DFT results

1. CdHg3Zn3Te7 [R3m], neutral Hg-on-Zn antisite (site 1 of 3), 42-atom cell: CAM-B3LYP calculated largest energy gap near the Fermi level 2.931 eV, calculated HOMO-LUMO energy gap ΔEHL 2.931 eV
2. Au8Ag, (110) film, about 12 Å thick ({100} on the underlying cubic axes), with Cu for the outermost Au: r2SCAN meta-GGA density of states within about 0.2 eV of the Fermi energy 0.304 states/eV per atom
3. CsRbBi2S4 [C2], Ge substituting for Bi (site 2 of 2), 25% Ge: HSE06 hybrid DFT calculated largest energy gap near the Fermi level 2.447 eV, calculated HOMO-LUMO energy gap ΔEHL 0.000 eV
4. ZnHg2Cd2Te5 [I-4m2]: HSE06 hybrid DFT calculated lowest direct band-gap energy E_dir 0.813 eV
5. Sn4Pt2Ir [R-3m]: DFT (PBEsol) (remark: without LO-TO splitting) highest phonon wavenumber at q = 0 (without LO–TO splitting) 182 1/cm
6. La3PdGe3 [Imm2]: DFT (PBEsol) atomic volume 24.6 Å3/atom
7. YAg [Pm-3m]: r2SCAN meta-GGA a-axis lattice constant 3.625 Å; vs measured: a = 3.619 Å (300 K)
8. TiCu2Al [Fm-3m], Nb substituting for Ti, 1 in 8: N12 substitution energy 0.78 eV
9. Ni5Co4 [I4/mmm], (001)-oriented surface, 3.5 Å slab: DFT (PBEsol) surface formation energy 2.75 J/m^2
10. Ga3MgBa [I-4m2]: PET-OMAD-S (machine-learned potential) E_form -0.40 eV per atom
11. Al8Mo3 [C2/m], gold on the molybdenum site (Au_Mo) (11-fold site), Au doping level: 16.7%: HSE06 hybrid DFT density of states within about 0.4 eV of the Fermi energy 0.188 states/eV per atom
12. TiHf3S6Se2 [Cm], sheet, 1L: DFT-LDA EA 5.69 eV
13. Mg2Si2P3As [C2], tellurium on the arsenic site (Te_As), 1 out of 8: r2SCAN meta-GGA substitution energy 1.28 eV
14. SnRbCl3 [R-3], neutral rubidium vacancy defect (Vac_Rb), 30 atoms/cell: r2SCAN meta-GGA net μ_spin per cell 1 Bohr magnetons, max. atomic spin moment ms 0.134 Bohr magnetons
15. Pd9Ti2Ge [P4/mmm], neutral germanium vacancy defect (Vac_Ge), 48 atoms/cell: BEEF-vdW density of states within about 0.4 eV of the Fermi energy 0.456 states/eV per atom
16. PtLa2As2 [P63/mmc], (10-10)-oriented surface, 15.0 Å slab: r2SCAN meta-GGA surface formation energy 1.30 J/m^2
17. CuSiO3 [Pmma], P substituting for O (2-fold site), 1 in 18: optPBE-vdW (remark: not the ground state; doubtful: the moment doesn't fit the electron count, so bands are partly filled on this k-mesh) net μ_spin per cell 1.503 Bohr magnetons, max. atomic spin moment ms 0.398 Bohr magnetons
18. CuAuYMg, (110) film, thickness ≈ 7 Å: DFT (PBEsol) (remark: doubtful) density of states within about 0.2 eV of the Fermi energy 0.530 states/eV per atom
19. TaHf2TiSe8 [C2/m], tellurium on the selenium site (Te_Se) (next to 1 Hf and 2 Ta), 1 out of 24: TM density of states within about 0.4 eV of the Fermi energy 0.365 states/eV per atom
20. ZnPt4Mg3 [C2/m]: r2SCAN meta-GGA a-axis lattice constant 5.866 Å, cell parameter along the b axis 5.864 Å, cell parameter along the c axis 7.604 Å
21. SnAu2Ba2As [P-6m2], neutral barium vacancy defect (Vac_Ba), 24 atoms/cell: r2SCAN+SOC density of states within about 0.4 eV of the Fermi energy 0.491 states/eV per atom
22. PbMn2Sc2Si [Imma]: r2SCAN meta-GGA ν (Hill average) 0.237, longitudinal wave velocity of the polycrystalline aggregate 5.021 km/s, polycrystalline shear wave velocity 2.947 km/s, θD^el 360.7 K
23. AgYMg2 [Cmcm]: DFT-LDA density of states within about 0.4 eV of the Fermi energy 0.627 states/eV per atom
24. La2Fe2Al2C [C2/m]: DFT (PBEsol) θD^el 296.1 K